Relaxed structures from a DFT study of Ba on Si's site in HfSiO4 (I41/amd)

They can include metastable forms and reference structures, such as a clean host or a free molecule. Learned potentials proposed many of the starting structures, and made any amorphous part.

A periodic cell (BaHf42O168Si41, charge -1, atomic moments summing to 0.9 μB), relaxed in r2SCAN:
252
Lattice="-13.1625 0 5.9708 -6.5812 -13.1625 0 3.2906 3.2906 14.927" pbc="T T T"
O -4.462 -8.05 0.287
O -6.026 -10.067 0.66
Si -3.287 -4.929 0.743
O -6.519 -12.754 0.881
O -9.888 -12.735 1.842
O -3.276 -6.14 1.83
O -3.291 -3.71 1.821
Ba -7.216 -10.887 2.239
Si -6.574 -4.9 2.233
Hf -3.277 -1.638 2.249
O -7.785 -8.21 2.614
O -5.361 -8.206 2.635
O -5.366 -1.646 2.644
O -1.23 -1.598 2.69
O -11.996 -11.523 3.348
O -7.792 -4.931 3.309
O -5.361 -4.923 3.311
Si -6.571 -8.187 3.719
Hf -9.87 -4.935 3.732
Hf -3.281 -4.944 3.721
Si -6.574 -1.635 3.734
O -8.031 -12.085 3.819
Hf -9.995 -11.569 3.911
O -9.859 -7.023 4.144
O -3.297 -7.009 4.146
O -9.856 -2.872 4.137
O -9.845 -9.457 4.161
O -3.284 -2.887 4.156
O -3.465 -0.474 4.191
O -13.161 -9.447 4.813
O -6.648 -9.448 4.763
O -13.156 -7.01 4.811
O -6.58 -6.994 4.808
O -6.576 -2.857 4.806
O -6.583 -0.425 4.821
O 0.106 -0.524 4.925
Si -9.864 -8.233 5.235
Hf -13.16 -4.924 5.244
Hf -6.58 -4.924 5.22
Si -3.322 -1.686 5.249
Si -9.861 -1.649 5.21
Hf -6.534 -11.602 5.304
Hf -13.218 -11.516 5.252
O -17.595 -11.621 5.523
O -11.08 -4.942 5.631
O -8.655 -4.936 5.632
O -4.512 -4.937 5.634
O -2.073 -4.945 5.632
O -15.232 -11.511 5.665
O -11.143 -11.515 5.712
O -8.692 -11.416 5.837
O -15.215 -8.234 6.289
O -11.088 -8.232 6.304
O -8.661 -8.22 6.325
O -4.518 -8.242 6.297
O -11.076 -1.659 6.281
O -4.522 -1.694 6.344
O -8.651 -1.638 6.296
O -2.088 -1.636 6.307
Si -16.487 -11.528 6.716
Hf -13.16 -8.224 6.721
Hf -6.591 -8.243 6.712
Si -9.87 -4.927 6.716
Si -3.291 -4.939 6.704
Hf -6.595 -1.642 6.73
Hf -13.149 -1.526 6.669
Si -9.936 -11.488 6.819
O -13.176 -10.298 7.147
O -13.16 -6.158 7.132
O -6.598 -6.16 7.119
O -13.164 -3.721 7.122
O -6.603 -3.724 7.118
O -6.601 0.43 7.149
O -6.567 -10.288 7.156
O -0.002 0.408 7.187
O -16.518 -10.285 7.759
O -3.295 -6.155 7.78
O -9.876 -6.144 7.795
O -9.87 -3.712 7.794
O -3.286 -3.723 7.787
O -9.903 0.43 7.803
O -9.976 -10.275 7.887
O -3.359 0.434 7.857
Si -13.197 -11.514 8.233
Si -6.589 -11.508 8.228
Hf -16.46 -8.235 8.197
Hf -9.88 -8.209 8.232
Hf -3.295 -8.231 8.207
Si -13.162 -4.925 8.199
Si -6.598 -4.942 8.193
Hf -9.897 -1.624 8.209
Hf -3.299 -1.637 8.222
O -14.388 -8.226 8.621
O -11.953 -8.212 8.63
O -7.804 -8.225 8.629
O -5.37 -8.221 8.618
O -11.949 -1.634 8.617
O -7.811 -1.649 8.622
O -5.378 -1.647 8.636
O -1.221 -1.646 8.622
O -14.403 -11.511 9.306
O -11.97 -11.518 9.311
O -14.377 -4.947 9.284
O -11.947 -4.947 9.286
O -7.806 -4.936 9.283
O -5.375 -4.936 9.255
O -1.231 1.664 9.301
O 1.216 1.654 9.293
O -18.515 -11.587 9.568
Hf -9.896 -11.5 9.742
Si -13.174 -8.224 9.702
Si -6.583 -8.224 9.701
Hf -9.882 -4.922 9.697
Hf -3.294 -4.92 9.656
Si -13.151 -1.641 9.71
Si -6.6 -1.641 9.704
Si -0.003 -1.638 9.697
Hf -16.581 -11.53 9.756
O -16.46 -9.44 10.111
O -9.872 -9.422 10.148
O -9.872 -6.994 10.121
O -3.31 -6.996 10.1
O -9.88 -2.869 10.122
O -3.287 -2.837 10.094
O -9.862 -0.444 10.138
O -3.289 -0.411 10.129
O -13.164 -9.435 10.786
O -6.586 -9.437 10.784
O -13.173 -7.011 10.781
O -6.58 -7.003 10.774
O -13.168 -2.896 10.759
O -6.601 -2.858 10.78
O -6.591 -0.431 10.789
O -0.006 -0.422 10.777
Hf -13.188 -11.515 11.181
Si -16.461 -8.232 11.19
Si -9.869 -8.202 11.21
Si -3.308 -8.218 11.172
Hf -13.163 -4.938 11.184
Hf -6.592 -4.927 11.173
Si -9.868 -1.658 11.208
Si -3.286 -1.633 11.19
Hf 0.005 1.652 11.191
O -2.072 -4.867 11.541
O -4.523 -4.83 11.515
O -15.211 -11.518 11.641
O -11.089 -4.938 11.611
O -8.657 -4.928 11.607
O -4.512 1.662 11.617
O -2.072 1.666 11.622
O -17.648 -11.527 11.763
O -4.525 -8.238 12.247
O -15.247 -8.228 12.274
O -11.088 -8.203 12.284
O -8.65 -8.2 12.284
O -11.063 -1.681 12.313
O -8.646 -1.656 12.284
O -4.503 -1.627 12.267
O -2.067 -1.625 12.267
Si -3.311 -4.869 12.584
Hf -13.171 -8.227 12.682
Hf -6.569 -8.214 12.69
Si -9.871 -4.934 12.686
Hf -13.152 -1.668 12.696
Hf -6.58 -1.639 12.686
Hf 0.013 -1.631 12.678
Si -9.81 1.64 12.744
Si -3.292 1.673 12.69
O -13.149 -10.293 13.105
O -6.564 -10.285 13.105
O -13.154 -6.162 13.096
O -6.585 -6.144 13.079
O -13.156 -3.73 13.092
O -6.567 -3.715 13.101
O -6.565 0.428 13.105
O 0.005 0.443 13.096
O -3.385 -6.111 13.567
O -3.285 -3.66 13.692
O -16.392 -10.3 13.81
O -9.873 -10.277 13.77
O -9.868 -6.149 13.77
O -9.859 -3.729 13.777
O -9.809 0.419 13.815
O -3.287 0.456 13.765
Hf -3.22 -8.277 14.102
Hf -9.885 -8.214 14.183
Si -13.154 -4.945 14.169
Si -6.571 -4.939 14.169
Hf -9.864 -1.654 14.194
Hf -3.281 -1.586 14.165
Si -6.564 1.649 14.177
Si 0.008 1.657 14.182
O -14.385 -8.216 14.589
O -11.95 -8.219 14.594
O -7.815 -8.225 14.596
O -5.361 -8.158 14.641
O -11.941 -1.655 14.602
O -7.784 -1.658 14.595
O -5.351 -1.638 14.59
O -1.212 -1.628 14.585
O -5.348 -4.957 15.244
O -14.374 -4.937 15.235
O -11.94 -4.935 15.253
O -7.782 -4.944 15.261
O -7.774 1.645 15.259
O -5.346 1.65 15.256
O 1.214 1.649 15.263
O -1.217 1.66 15.252
Hf -3.239 -4.812 15.496
Si -13.171 -8.219 15.668
Si -6.622 -8.234 15.686
Hf -9.868 -4.938 15.672
Si -6.567 -1.645 15.668
Hf -9.859 1.633 15.674
Hf -3.279 1.668 15.682
O -16.465 -9.443 16.081
O -9.883 -9.43 16.095
O -9.875 -7.005 16.097
O -9.859 -2.88 16.093
O -3.275 -2.802 16.055
O -9.865 -0.454 16.087
O -3.288 -0.392 16.085
O -13.161 -9.442 16.737
O -13.164 -6.999 16.741
O -13.162 -2.854 16.741
O -6.567 -2.867 16.745
O -6.564 -0.435 16.75
O -6.597 -7.018 16.787
Hf -13.158 -4.926 17.146
Si -9.899 -8.22 17.176
Hf -6.593 -4.921 17.167
Si -9.864 -1.661 17.17
Hf -6.569 1.644 17.151
O -11.088 1.581 17.537
O -8.644 1.58 17.534
O -11.079 -4.942 17.574
O -8.649 -4.941 17.587
O -4.498 1.655 17.578
O -15.227 -8.222 18.186
O -11.116 -8.218 18.248
O -11.083 -1.655 18.241
O -8.642 -1.664 18.241
Hf -13.166 -8.234 18.645
Si -9.866 1.577 18.605
Si -9.871 -4.937 18.664
O -13.114 -3.705 19.03
O -6.556 2.839 19.034
O -13.177 -6.138 19.064
O -9.866 2.837 19.583
O -9.867 0.397 19.71
Si -13.125 -4.904 20.123
O -11.948 -1.649 20.557

A periodic cell (BaHf42O168Si41, charge +1, atomic moments summing to 0.9 μB), relaxed in r2SCAN with forces of up to 0.15 eV/Å left:
252
Lattice="-13.1625 0 5.9708 -6.5812 -13.1625 0 3.2906 3.2906 14.927" pbc="T T T"
O -4.493 -8.174 0.304
O -6.435 -12.907 0.722
Si -3.288 -4.951 0.736
O -6.437 -10.21 0.851
O -9.927 -12.714 1.818
O -3.288 -6.158 1.822
O -3.283 -3.729 1.818
Si -6.583 -4.942 2.227
Hf -3.312 -1.689 2.231
Ba -7.349 -11.58 2.405
O -5.367 -8.236 2.643
O -5.376 -1.646 2.634
O -7.807 -8.393 2.653
O -1.206 -1.493 2.665
O -12.165 -11.523 3.31
O -7.796 -4.942 3.314
O -5.366 -4.934 3.308
Hf -10.263 -11.527 3.652
Si -6.576 -8.271 3.723
Hf -3.295 -4.954 3.725
Hf -9.867 -4.939 3.731
Si -6.586 -1.646 3.726
O -9.942 -9.492 4.14
O -9.858 -7.045 4.125
O -3.304 -7.011 4.14
O -9.85 -2.872 4.132
O -3.266 -2.854 4.124
O -3.427 -0.433 4.096
O -8.37 -11.672 4.698
O -13.18 -9.477 4.799
O -6.582 -9.474 4.837
O -13.161 -7.041 4.798
O -6.605 -7.034 4.783
O -6.581 -2.862 4.801
O -6.593 -0.422 4.801
O 0.08 -0.425 4.849
Si -9.884 -8.259 5.215
Hf -13.165 -4.987 5.213
Hf -6.588 -4.946 5.202
Si -9.866 -1.656 5.212
Si -3.309 -1.632 5.202
Hf -13.292 -11.532 5.265
Hf -6.271 -11.498 5.421
O -17.655 -11.502 5.553
O -11.067 -11.54 5.607
O -11.095 -4.945 5.632
O -8.665 -4.94 5.624
O -4.515 -4.928 5.618
O -2.08 -4.927 5.618
O -15.271 -11.52 5.677
O -8.531 -11.1 6.025
O -15.232 -8.249 6.285
O -11.101 -8.24 6.293
O -8.671 -8.242 6.3
O -4.514 -8.226 6.303
O -11.08 -1.717 6.286
O -4.514 -1.653 6.291
O -8.653 -1.628 6.296
O -2.075 -1.576 6.263
Si -16.526 -11.515 6.725
Hf -13.174 -8.252 6.715
Hf -6.59 -8.214 6.717
Si -9.876 -4.929 6.71
Si -3.296 -4.924 6.694
Hf -13.135 -1.778 6.704
Hf -6.585 -1.66 6.714
Si -9.98 -11.47 6.798
O -13.149 -10.325 7.124
O -13.165 -6.197 7.12
O -6.6 -6.151 7.102
O -13.183 -3.785 7.145
O -6.6 -3.723 7.107
O -6.579 0.424 7.121
O -6.39 -10.264 7.228
O 0.059 0.439 7.19
O -16.508 -10.3 7.797
O -9.88 -6.147 7.786
O -3.296 -6.136 7.77
O -9.873 -3.716 7.792
O -3.289 -3.698 7.763
O -9.95 0.423 7.789
O -3.317 0.437 7.787
O -9.99 -10.274 7.861
Si -13.167 -11.533 8.222
Hf -16.474 -8.242 8.202
Hf -9.892 -8.194 8.216
Hf -3.308 -8.208 8.201
Si -13.168 -5.002 8.217
Si -6.597 -4.937 8.187
Hf -9.866 -1.636 8.207
Hf -3.294 -1.637 8.198
Si 0.05 1.66 8.271
O -14.392 -8.249 8.613
O -11.96 -8.225 8.619
O -7.811 -8.239 8.608
O -5.374 -8.176 8.626
O -11.955 -1.66 8.602
O -7.797 -1.641 8.611
O -5.367 -1.64 8.609
O -1.211 -1.63 8.599
O -14.378 -11.525 9.283
O -11.938 -11.535 9.29
O -14.386 -4.971 9.284
O -11.95 -4.966 9.286
O -7.809 -4.936 9.271
O -5.376 -4.93 9.251
O -1.213 1.68 9.283
O 1.251 1.62 9.35
O -18.474 -11.515 9.59
Hf -16.495 -11.516 9.739
Hf -9.866 -11.499 9.738
Si -13.179 -8.235 9.697
Si -6.597 -8.217 9.692
Hf -9.876 -4.921 9.697
Hf -3.299 -4.905 9.655
Si -13.139 -1.623 9.719
Si -6.581 -1.641 9.694
Si 0 -1.633 9.691
O -16.443 -9.444 10.128
O -9.879 -9.429 10.128
O -9.888 -6.996 10.105
O -3.317 -6.977 10.084
O -9.881 -2.857 10.114
O -3.29 -2.825 10.078
O -9.85 -0.433 10.121
O -3.278 -0.406 10.103
O -13.156 -9.446 10.78
O -6.585 -9.435 10.775
O -13.183 -7.015 10.772
O -6.617 -7 10.768
O -13.182 -2.864 10.76
O -6.594 -2.858 10.767
O -6.569 -0.43 10.777
O -0.005 -0.419 10.776
Si -16.46 -8.224 11.192
Si -9.888 -8.207 11.189
Si -3.338 -8.189 11.161
Hf -13.167 -4.944 11.185
Hf -6.592 -4.923 11.168
Si -9.861 -1.644 11.201
Si -3.287 -1.624 11.18
Hf -6.546 1.642 11.182
Hf 0.017 1.648 11.212
O -4.523 -4.841 11.533
O -2.079 -4.847 11.539
O -15.127 -11.514 11.643
O -11.095 -4.924 11.601
O -8.663 -4.926 11.597
O 2.084 1.624 11.627
O -4.479 1.651 11.609
O -2.054 1.657 11.614
O -17.498 -11.536 11.768
O -4.549 -8.174 12.241
O -15.245 -8.218 12.27
O -11.103 -8.208 12.27
O -8.672 -8.209 12.262
O -11.074 -1.64 12.289
O -8.646 -1.646 12.28
O -4.503 -1.626 12.258
O -2.07 -1.626 12.259
Si -3.304 -4.83 12.598
Hf -13.185 -8.228 12.677
Hf -6.604 -8.213 12.652
Si -9.877 -4.928 12.677
Hf -13.153 -1.649 12.687
Hf -6.573 -1.642 12.68
Hf -0.004 -1.644 12.674
Si -3.268 1.655 12.693
Si -9.68 1.646 12.783
O -13.131 -10.294 13.111
O -6.57 -10.287 13.11
O -6.585 -6.15 13.086
O -13.161 -6.146 13.081
O -13.163 -3.711 13.079
O -6.583 -3.716 13.09
O -6.547 0.426 13.107
O 0.011 0.436 13.101
O -3.321 -6.075 13.598
O -3.294 -3.663 13.725
O -16.346 -10.29 13.828
O -9.864 -10.289 13.764
O -9.882 -6.146 13.755
O -9.868 -3.719 13.765
O -9.754 0.423 13.835
O -3.272 0.441 13.77
Hf -9.93 -8.218 14.146
Hf -3.266 -8.097 14.089
Si -13.164 -4.93 14.159
Si -6.587 -4.934 14.166
Hf -9.858 -1.65 14.191
Hf -3.289 -1.631 14.179
Si -6.552 1.646 14.18
Si 0.016 1.65 14.181
O -14.406 -8.21 14.577
O -11.98 -8.222 14.585
O -7.864 -8.218 14.567
O -5.386 -8.214 14.625
O -7.789 -1.661 14.597
O -11.938 -1.645 14.593
O -5.358 -1.64 14.587
O -1.211 -1.641 14.584
O -14.384 -4.922 15.224
O -11.951 -4.923 15.243
O -7.802 -4.95 15.254
O -5.38 -4.938 15.255
O -7.76 1.642 15.274
O -5.343 1.64 15.264
O 1.226 1.627 15.271
O -1.203 1.658 15.262
Si -6.662 -8.225 15.617
Hf -3.27 -4.959 15.579
Si -13.203 -8.219 15.661
Hf -9.885 -4.931 15.656
Si -6.571 -1.645 15.668
Hf -9.835 1.645 15.706
Hf -3.291 1.638 15.666
O -16.488 -9.43 16.093
O -9.951 -9.448 16.074
O -9.957 -7.01 16.069
O -9.866 -2.872 16.087
O -3.303 -2.859 16.079
O -9.866 -0.439 16.106
O -3.288 -0.421 16.087
O -13.201 -9.44 16.736
O -13.195 -6.996 16.727
O -6.569 -2.866 16.75
O -13.162 -2.849 16.738
O -6.629 -7.048 16.765
O -6.575 -0.438 16.755
Si -10.067 -8.228 17.121
Hf -13.172 -4.924 17.139
Hf -6.585 -4.91 17.15
Si -9.869 -1.66 17.17
Hf -6.566 1.644 17.158
O -8.658 -4.971 17.567
O -11.092 -4.945 17.563
O -8.642 1.616 17.574
O -4.508 1.65 17.576
O -15.268 -8.175 18.187
O -11.22 -8.229 18.244
O -8.652 -1.673 18.25
O -11.083 -1.658 18.252
Hf -13.24 -8.221 18.643
Si -9.88 -4.965 18.644
Si -9.855 1.624 18.654
O -13.181 -6.138 19.044
O -13.143 -3.709 19.048
O -6.597 2.853 19.061
O -9.875 2.918 19.631
O -9.855 0.418 19.746
Si -13.154 -4.926 20.127
O -11.94 -1.657 20.56

A periodic cell (BaHf42O168Si41, charge +3, atomic moments summing to 0.8 μB), relaxed in r2SCAN with forces of up to 0.11 eV/Å left:
252
Lattice="-13.1625 0 5.9708 -6.5812 -13.1625 0 3.2906 3.2906 14.927" pbc="T T T"
O -4.521 -8.102 0.347
Si -3.292 -4.946 0.746
O -6.547 -12.795 0.935
O -9.842 -12.697 1.847
O -3.303 -6.153 1.841
O -3.282 -3.721 1.82
Ba -7.197 -10.905 2.246
Hf -3.282 -1.683 2.24
Si -6.576 -4.743 2.283
O -5.401 -8.252 2.633
O -5.359 -1.593 2.645
O -7.778 -8.224 2.665
O -1.214 -1.559 2.677
O -12.156 -11.507 3.301
O -7.793 -4.865 3.335
O -5.356 -4.854 3.333
Hf -10.247 -11.547 3.627
Hf -9.875 -4.922 3.742
Hf -3.278 -4.94 3.742
Si -6.574 -1.609 3.733
Si -6.565 -8.199 3.787
O -9.914 -9.479 4.11
O -9.864 -7.037 4.126
O -3.319 -7.027 4.13
O -9.857 -2.867 4.144
O -3.268 -2.856 4.13
O -3.422 -0.428 4.129
O -8.292 -11.647 4.466
O -13.185 -9.475 4.804
O -6.557 -9.491 4.771
O -13.167 -7.055 4.818
O -6.562 -6.991 4.83
O -6.567 -2.829 4.812
O -6.59 -0.396 4.816
O 0.087 -0.434 4.852
Si -9.872 -8.26 5.207
Hf -13.162 -5 5.239
Hf -6.579 -4.897 5.245
Si -9.861 -1.647 5.216
Si -3.305 -1.641 5.214
Hf -13.292 -11.521 5.268
Hf -6.307 -11.566 5.414
O -17.721 -11.588 5.605
O -11.055 -11.528 5.591
O -11.085 -4.958 5.634
O -8.652 -4.941 5.637
O -4.505 -4.939 5.636
O -2.074 -4.947 5.626
O -15.299 -11.516 5.668
O -8.476 -11.27 5.874
O -15.25 -8.259 6.312
O -11.082 -8.253 6.292
O -8.641 -8.26 6.273
O -4.516 -8.249 6.298
O -11.081 -1.665 6.29
O -4.505 -1.665 6.308
O -8.651 -1.632 6.304
O -2.065 -1.597 6.27
Si -16.536 -11.54 6.729
Si -9.936 -11.508 6.748
Hf -13.155 -8.241 6.713
Si -9.87 -4.942 6.713
Si -3.285 -4.944 6.71
Hf -13.137 -1.701 6.696
Hf -6.577 -1.646 6.726
Hf -6.577 -8.207 6.758
O -13.149 -10.316 7.119
O -13.165 -6.186 7.137
O -6.581 -6.147 7.136
O -13.175 -3.754 7.142
O -6.581 -3.72 7.127
O -6.569 0.435 7.124
O -6.441 -10.288 7.193
O 0.085 0.418 7.188
O -16.576 -10.303 7.783
O -9.884 -10.297 7.797
O -9.866 -6.161 7.787
O -3.292 -6.158 7.791
O -9.873 -3.727 7.794
O -3.278 -3.725 7.787
O -9.898 0.422 7.818
O -3.288 0.421 7.768
Si -13.139 -11.521 8.215
Hf -16.42 -8.231 8.208
Hf -9.877 -8.21 8.206
Hf -3.292 -8.241 8.187
Si -13.163 -4.965 8.216
Si -6.582 -4.932 8.217
Hf -9.866 -1.657 8.212
Hf -3.284 -1.661 8.196
Si 0.055 1.648 8.26
O -14.376 -8.252 8.617
O -11.946 -8.237 8.608
O -7.796 -8.227 8.607
O -5.366 -8.196 8.628
O -11.942 -1.658 8.608
O -1.207 -1.651 8.607
O -7.79 -1.643 8.622
O -5.355 -1.645 8.617
O -14.357 -11.51 9.274
O -11.911 -11.524 9.276
O -14.381 -4.959 9.291
O -11.945 -4.958 9.29
O -7.799 -4.933 9.292
O -5.365 -4.934 9.292
O -1.197 1.647 9.282
O 1.258 1.627 9.328
O -18.479 -11.581 9.521
Hf -16.408 -11.546 9.734
Si -13.154 -8.237 9.698
Si -6.588 -8.225 9.7
Hf -9.875 -4.936 9.696
Hf -3.293 -4.944 9.673
Si 0.003 -1.656 9.701
Si -13.139 -1.629 9.709
Si -6.569 -1.647 9.699
Hf -3.259 1.649 9.715
O -16.456 -9.46 10.11
O -9.868 -9.44 10.104
O -9.879 -7.009 10.099
O -3.305 -7.019 10.113
O -9.87 -2.868 10.114
O -3.287 -2.868 10.106
O -9.849 -0.441 10.134
O -3.271 -0.428 10.101
O -13.146 -9.451 10.775
O -6.602 -9.452 10.765
O -13.167 -7.017 10.77
O -6.593 -7.015 10.79
O -13.164 -2.862 10.772
O -6.572 -2.863 10.781
O -6.556 -0.432 10.779
O -0.005 -0.44 10.784
Si -3.335 -8.278 11.127
Si -16.461 -8.239 11.187
Si -9.881 -8.221 11.178
Hf -13.158 -4.946 11.188
Hf -6.596 -4.927 11.193
Si -9.859 -1.664 11.206
Si -3.279 -1.645 11.177
Hf -6.516 1.643 11.188
Hf 0.029 1.628 11.201
O -15.128 -11.538 11.611
O -11.085 -4.934 11.6
O -8.649 -4.942 11.607
O -4.515 -4.922 11.611
O -2.079 -4.909 11.607
O -4.462 1.66 11.594
O -2.041 1.66 11.599
O -17.507 -11.533 11.708
O -4.546 -8.338 12.213
O -15.242 -8.232 12.257
O -11.092 -8.217 12.266
O -8.665 -8.215 12.257
O -11.069 -1.658 12.294
O -8.637 -1.662 12.277
O -2.075 -1.65 12.276
O -4.485 -1.645 12.274
Hf -6.615 -8.234 12.645
Si -3.296 -4.864 12.649
Hf -13.172 -8.229 12.674
Si -9.87 -4.934 12.677
Hf -13.145 -1.68 12.696
Hf 0.013 -1.655 12.68
Hf -6.574 -1.646 12.684
Si -9.695 1.626 12.744
Si -3.253 1.687 12.674
O -13.122 -10.299 13.095
O -6.55 -10.3 13.096
O -13.168 -6.157 13.088
O -6.543 -6.169 13.132
O -13.168 -3.731 13.092
O -6.565 -3.727 13.099
O -6.525 0.423 13.1
O 0.009 0.423 13.11
O -3.31 -6.35 13.511
O -16.347 -10.311 13.781
O -9.847 -10.265 13.753
O -9.869 -6.149 13.757
O -3.292 -3.757 13.815
O -9.864 -3.729 13.766
O -9.767 0.405 13.802
O -3.258 0.472 13.751
Hf -3.287 -8.515 13.995
Hf -9.919 -8.202 14.148
Hf -3.278 -1.53 14.14
Si -13.172 -4.948 14.173
Si -6.559 -4.93 14.19
Hf -9.854 -1.668 14.193
Si -6.537 1.646 14.172
Si 0.021 1.647 14.179
O -5.34 -8.26 14.621
O -14.4 -8.223 14.573
O -11.972 -8.207 14.584
O -7.831 -8.243 14.575
O -11.935 -1.672 14.602
O -7.77 -1.664 14.59
O -5.331 -1.635 14.598
O -1.225 -1.636 14.598
O -3.248 -6.521 14.963
O -14.387 -4.942 15.254
O -11.956 -4.94 15.253
O -7.783 -4.944 15.27
O -5.345 -4.875 15.291
O -7.752 1.637 15.251
O 1.235 1.636 15.264
O -5.328 1.656 15.255
O -1.193 1.688 15.265
Si -6.621 -8.245 15.617
Hf -9.893 -4.933 15.645
Si -13.196 -8.222 15.66
Si -6.559 -1.63 15.668
Hf -9.826 1.603 15.67
Hf -3.278 1.72 15.666
Hf -3.271 -4.56 15.783
O -16.483 -9.48 16.032
O -9.955 -9.404 16.071
O -9.952 -6.986 16.072
O -9.862 -2.896 16.085
O -3.284 -2.651 16.105
O -9.856 -0.475 16.086
O -3.278 -0.298 16.089
O -13.174 -9.446 16.729
O -6.589 -7.031 16.735
O -13.174 -2.873 16.75
O -13.214 -7.011 16.751
O -6.557 -2.85 16.756
O -6.559 -0.426 16.753
Si -10.065 -8.195 17.129
Hf -6.554 1.645 17.15
Hf -13.165 -4.937 17.158
Hf -6.645 -4.876 17.161
Si -9.864 -1.686 17.169
O -8.632 1.549 17.539
O -11.111 -4.957 17.578
O -8.677 -4.961 17.574
O -11.073 1.531 17.557
O -4.5 1.684 17.588
O -15.271 -8.357 18.167
O -11.083 -1.69 18.245
O -8.645 -1.697 18.243
O -11.221 -8.209 18.251
Hf -13.239 -8.236 18.645
Si -9.85 1.465 18.599
Si -9.899 -4.965 18.654
O -13.244 -6.161 19.099
O -13.156 -3.725 19.063
O -6.595 2.857 19.059
O -9.872 2.692 19.637
O -9.847 0.314 19.729
Si -13.181 -4.925 20.157
O -11.95 -1.676 20.566

A periodic cell (BaHf16O64Si15, charge -2), relaxed in r2SCAN with forces of up to 0.15 eV/Å left:
96
Lattice="6.5812 -6.5812 5.9708 6.5812 6.5812 5.9708 -6.5812 -6.5812 5.9708" pbc="T T T"
O 1.207 -1.615 2.617
O -1.241 -1.621 2.701
Si 0.021 -1.651 3.721
Hf 3.141 1.627 3.76
O 3.29 -2.865 4.144
O 3.317 -0.447 4.164
O 0.018 -2.919 4.758
O 0.213 -0.562 4.911
Hf 0.005 -4.952 5.209
Si 3.328 -1.668 5.225
O -4.385 -5.155 5.507
O 2.073 -4.965 5.618
O 4.515 1.637 5.646
O -2.028 -4.966 5.66
O 4.521 -4.87 5.68
O 2.083 1.627 5.765
O 2.136 -1.702 6.329
O 4.551 -1.697 6.294
Hf 6.68 -1.603 6.493
Si -3.297 -4.967 6.697
Si 3.257 -4.97 6.714
Hf 0.042 -1.699 6.693
Hf 6.59 5.073 6.658
Si 3.333 1.635 6.751
O 6.629 -6.17 6.859
O 0.027 -6.168 7.104
O 0.029 -3.755 7.105
O 6.594 0.443 7.099
O 6.572 2.877 7.132
O -3.324 -3.706 7.717
O -3.334 -6.154 7.8
O 3.299 -6.194 7.766
O 3.263 -3.761 7.811
O 3.352 0.399 7.804
O 3.356 2.847 7.829
Hf -3.325 -8.203 8.195
Hf 3.29 -8.246 8.195
Si -0.018 -4.964 8.203
Ba 5.885 -4.262 8.193
Hf 3.297 -1.662 8.193
Si 6.599 1.652 8.185
O 1.195 -8.224 8.526
O -1.253 -8.099 8.505
O -1.212 -1.723 8.559
O 1.236 -1.718 8.585
O 7.832 -1.661 8.626
O 5.399 -1.635 8.573
O 1.192 -4.958 9.29
O -1.244 -4.937 9.256
O 5.389 1.605 9.283
O 7.802 1.606 9.285
O 7.802 -4.989 9.529
Si -0.044 -8.168 9.569
Si 0 -1.699 9.637
Si 6.605 -1.625 9.674
Hf 3.333 1.593 9.694
Hf 9.891 1.646 9.729
O 5.129 -5.614 9.856
Hf 3.236 -5.046 9.898
O 3.086 -7.113 10.067
O 3.334 -2.916 10.092
O 9.893 -2.871 10.09
O 3.339 -0.501 10.06
O 9.913 -0.437 10.131
O 3.274 -9.511 10.158
O -0.191 -9.413 10.526
O 0.006 -0.448 10.623
O 0.026 -6.981 10.691
O -0.003 -2.881 10.743
O 6.503 -2.888 10.709
O 6.595 -0.44 10.77
Hf 0.12 -11.516 11.134
Si 3.309 -8.256 11.18
Hf 6.569 -5.067 11.227
Hf -0.051 -4.898 11.179
Si 3.304 -1.694 11.163
Si 9.889 -1.672 11.18
O 2.034 -4.974 11.668
O 4.466 -4.747 11.836
O 4.566 -8.218 12.2
O 2.082 -1.684 12.223
O 4.499 -1.656 12.247
O 8.653 -1.693 12.228
O 2.167 -8.037 12.293
O 11.087 -1.676 12.271
O 0.66 -10.077 12.514
Hf 6.57 -1.675 12.631
Si 3.221 -4.901 12.791
O 6.574 -6.197 13.131
O 6.589 -3.715 13.106
O 3.278 -6.141 13.832
O 3.147 -3.693 13.857
Hf 3.3 -8.237 14.165
Si 6.576 -4.941 14.165
O 5.35 -4.952 15.224
O 7.832 -4.941 15.2
